{"compound": "HfPd2In", "space_group": "No. 123", "system": "+1.5% uniaxial strain along [100]", "method": "DFT-HSE06", "average volume per atom [Å³/atom]": 18.2}
{"compound": "K2SI3Br3", "space_group": "No. 42", "method": "DFT-HSE06", "average volume per atom [Å³/atom]": 35.8}
{"compound": "WPt6Ti5", "space_group": "No. 65", "method": "DFT-r2SCAN", "average volume per atom [Å³/atom]": 15.2}
{"compound": "NbVReMoB4", "space_group": "No. 38", "method": "DFT-PBEsol", "average volume per atom [Å³/atom]": 10.0}
{"compound": "GaVO4", "space_group": "No. 12", "method": "PET-OMat-S (machine-learned potential)", "average volume per atom [Å³/atom]": 11.9}
{"compound": "Ti3Co2NiSi3", "space_group": "P3m1", "method": "MACE-MPA-0 (machine-learned potential)", "average volume per atom [Å³/atom]": 14.5}
{"compound": "Cu2HgGeTe4", "space_group": "Aem2", "method": "DFT-r2SCAN", "average volume per atom [Å³/atom]": 29.0}
{"compound": "NiWAs2", "space_group": "No. 194", "method": "DFT-HSE06", "average volume per atom [Å³/atom]": 15.0}
{"compound": "SrO2", "space_group": "No. 139", "system": "+2% uniaxial strain along [100]", "method": "r²SCAN+SOC", "average volume per atom [Å³/atom]": 14.0, "experimental value": "unstrained SrO2 (I4/mmm): volume 13.76 Å³/atom (diffraction)"}
{"compound": "LiCN", "space_group": "Pnma", "method": "DFT-PBEsol", "average volume per atom [Å³/atom]": 17.4, "experimental value": "volume 17.69 Å³/atom (diffraction)"}
{"compound": "Ba6Bi3Se2", "space_group": "I4/mmm", "method": "DFT-HSE06", "average volume per atom [Å³/atom]": 46.6}
{"compound": "PtCuPTe2", "space_group": "No. 36", "system": "+2% biaxial strain in the (100) plane", "method": "DFT-PBEsol", "average volume per atom [Å³/atom]": 21.6}
{"compound": "TlIF6", "space_group": "No. 166", "method": "DFT-r2SCAN", "average volume per atom [Å³/atom]": 18.1}
{"compound": "Na2CaHfTe4", "space_group": "No. 10", "method": "DFT-r2SCAN", "average volume per atom [Å³/atom]": 30.6}
{"compound": "rhombohedral B13N2", "method": "r²SCAN-L", "average volume per atom [Å³/atom]": 7.2, "experimental value": "volume 7.00 Å³/atom (297 K, diffraction)"}
{"compound": "ordered In0.75Ga0.25Te0.25S0.75", "space_group": "No. 6", "system": "+1% biaxial strain in the (001) plane", "method": "DFT-PBEsol", "average volume per atom [Å³/atom]": 24.7}